{"compound": "Pb2HgSTeSe", "space_group": "Cm", "method": "MACE-MPA-0 (machine-learned potential)", "V/N [A^3/atom]": 29.5}
{"compound": "Ba2GdReO6", "space_group": "Fm-3m", "method": "PBE+U", "V/N [A^3/atom]": 15.4}
{"compound": "AuSbAs", "space_group": "P213", "system": "at 4 GPa", "method": "PBEsol+SOC", "V/N [A^3/atom]": 21.3}
{"compound": "GaAl5P4Sb2", "space_group": "Cm, monoclinic", "method": "PET-OMAD-S+D3(BJ) (machine-learned potential)", "V/N [A^3/atom]": 22.3}
{"compound": "HfS3", "space_group": "P21/m", "system": "+1% uniaxial strain along [010]", "method": "rev-vdW-DF2", "V/N [A^3/atom]": 20.5}
{"compound": "tin(IV) bromide (SnBr4)", "space_group": "C2/c, monoclinic", "system": "8 GPa", "method": "PBEsol+D3", "V/N [A^3/atom]": 24.6, "experiment": "SnBr4 (P21/c) at ambient pressure: volume 38.96 Å³/atom (diffraction)"}
{"compound": "Sc2CoCrO6", "space_group": "R-3, rhombohedral", "method": "BEEF-vdW", "V/N [A^3/atom]": 10.5}
{"compound": "BaPb2Te3", "space_group": "P-3m1, trigonal", "system": "(0001) in-plane biaxial strain of +0.5%", "method": "DFT (r2SCAN)", "V/N [A^3/atom]": 38.1}
{"compound": "UNiSn5", "space_group": "P4/mmm, tetragonal", "method": "DFT (PBEsol)", "V/N [A^3/atom]": 22.2}
{"compound": "Ti3Te4", "space_group": "R-3, rhombohedral", "system": "(0001) in-plane biaxial strain of +1%", "method": "DFT (r2SCAN)", "V/N [A^3/atom]": 29.0}
{"compound": "WMoAuAl5", "space_group": "Pmm2, orthorhombic", "method": "PET-MAD-S 1.6 (machine-learned potential)", "V/N [A^3/atom]": 15.1}
{"compound": "Ca3Mg2Cu2As4", "space_group": "P-3m1, trigonal", "method": "optB88-vdW", "V/N [A^3/atom]": 21.4}
{"compound": "YFeZn5", "space_group": "P4/mmm, tetragonal", "method": "DFT (PBEsol)", "remark": "not the ground state", "V/N [A^3/atom]": 16.9}
{"compound": "CaLaBiZrO6", "space_group": "R3, rhombohedral", "method": "DFT (r2SCAN)", "V/N [A^3/atom]": 15.1}
{"compound": "PbAl2SnO6", "space_group": "P4/mmm, tetragonal", "method": "SevenNet-l3i5 (machine-learned potential)", "V/N [A^3/atom]": 10.8}
{"compound": "Cu2CdIn2Se5", "space_group": "Cm", "system": "+1.6% biaxial strain in the (001) plane", "method": "SevenNet-l3i5 (machine-learned potential)", "V/N [A^3/atom]": 26.6}
{"compound": "Mn2Au4Pd3", "space_group": "C2/m", "method": "PET-OMat-S (machine-learned potential)", "remark": "not the ground state", "V/N [A^3/atom]": 16.3}
{"compound": "ScIn3S6", "space_group": "R-3, rhombohedral", "method": "PET-OMat-S (machine-learned potential)", "V/N [A^3/atom]": 22.5}
{"compound": "MnRu2Sb", "space_group": "Fm-3m", "method": "hybrid DFT (HSE06)", "V/N [A^3/atom]": 14.9}
{"compound": "CaRu2BGe2", "space_group": "P4/mmm", "method": "LAK", "V/N [A^3/atom]": 16.3}
{"compound": "GeTeF6", "space_group": "R-3, rhombohedral", "method": "CHGNet 0.3.0 (machine-learned potential)", "V/N [A^3/atom]": 18.2}
{"compound": "ordered PbS0.5Se0.5", "space_group": "P4/mmm, tetragonal", "method": "DFT (r2SCAN)", "V/N [A^3/atom]": 28.1}
{"compound": "MgNa2SnSe4", "space_group": "I-4, tetragonal", "method": "hybrid DFT (HSE06)", "V/N [A^3/atom]": 30.0}
{"compound": "WZ aluminum arsenide", "method": "PET-MAD-S 1.6 (machine-learned potential)", "V/N [A^3/atom]": 22.9, "experiment": "AlAs (F-43m): volume 22.67 Å³/atom (diffraction)"}
{"compound": "La2AsSe", "space_group": "Pmmn, orthorhombic", "method": "DFT (r2SCAN)", "V/N [A^3/atom]": 29.1}
{"compound": "C11H6ClO3P", "space_group": "P-1, triclinic", "system": "3 GPa", "method": "PET-MAD-S 1.6+D3(BJ) (machine-learned potential)", "V/N [A^3/atom]": 9.5, "experiment": "C11H6ClO3P (P-1) at ambient pressure: volume 11.48 Å³/atom (143 K, diffraction)"}
{"compound": "In2B2PAs3", "space_group": "Cm, monoclinic", "method": "GAM", "V/N [A^3/atom]": 20.3}
{"compound": "Zr3AlS", "space_group": "Cmcm", "method": "hybrid DFT (HSE06)", "V/N [A^3/atom]": 19.9}
{"compound": "Sb2InSn", "space_group": "P4/mmm, tetragonal", "system": "(001) in-plane biaxial strain of -1%", "method": "PET-OMAD-S (machine-learned potential)", "V/N [A^3/atom]": 27.3}
{"compound": "In3Al2P5", "space_group": "R-3m", "method": "DFT (r2SCAN)", "V/N [A^3/atom]": 18.8}
{"compound": "HfSnSe4", "space_group": "P-3m1, trigonal", "system": "(0001) in-plane biaxial strain of +1%", "method": "r2SCAN+D3(BJ)", "V/N [A^3/atom]": 26.1}
{"compound": "Cd5ZnSe5Te", "space_group": "P3", "method": "DFT (PBEsol)", "V/N [A^3/atom]": 28.1}